Calculations on cubic BZO (space group Pm-3m) with optB88-vdW yield a calculated electronic band gap of 3.10 eV. In the lab, BaZrO3 (Pm-3m) shows an optical gap of 4.76 eV (assuming an indirect gap, at an unstated temperature, from a Tauc plot of transmission, on a single crystal). Calculations on WMoSe2Te2 (space group P-6m2) (-2.25% biaxial strain in the (0001) plane, other dimensions held) with PBE+D3(BJ) yield a mean NN distance of 2.616 angstrom, a shortest W–X distance (X in the first shell) of 2.698 angstrom and a d_max from W to its first coordination shell of 2.698 angstrom. Calculations on orthorhombic tridymite (silicon dioxide) (space group C2221) (ε_biax = -2.4% in the (001) plane) with DFT (PBE) yield a lattice parameter a of 4.927 angstrom, a lattice constant b of 8.709 angstrom, a c-axis lattice parameter of 8.392 angstrom, a volumetric mass density of 2.216 g/cm³, a mean NN distance of 1.620 angstrom and a shortest Si–X distance (X in the first shell) of 1.615 angstrom. Experiment gives SiO2 (C2221) a = 5.034, b = 8.755, c = 8.212 Å (diffraction, on the paper's own axes). Experiment gives unstrained SiO2 (α-tridymite, C2221) a density of 2.26 g/cm³. Calculations on tetragonal AlGa2As2Sb (space group I-4m2) (ε_biax = +1% in the (001) plane) with PBEsol+D3(BJ) yield a lowest zone-center optical phonon frequency (negative if imaginary) of 55.86 1/cm.